[r2SCAN+rVV10] YTiNi (Pnma, orthorhombic), with the lattice vectors of ScTiNi: average DOS within approximately ±0.4 eV of the Fermi level = 0.770 states/eV per atom
[PET-OMat-S+D3(BJ) (machine-learned potential)] C₅H₄N₂O₂ (P2₁/m, monoclinic): atomic volume = 10 Å3/atom; vs experiment: volume = 10.17 Å³/atom (293 K, diffraction)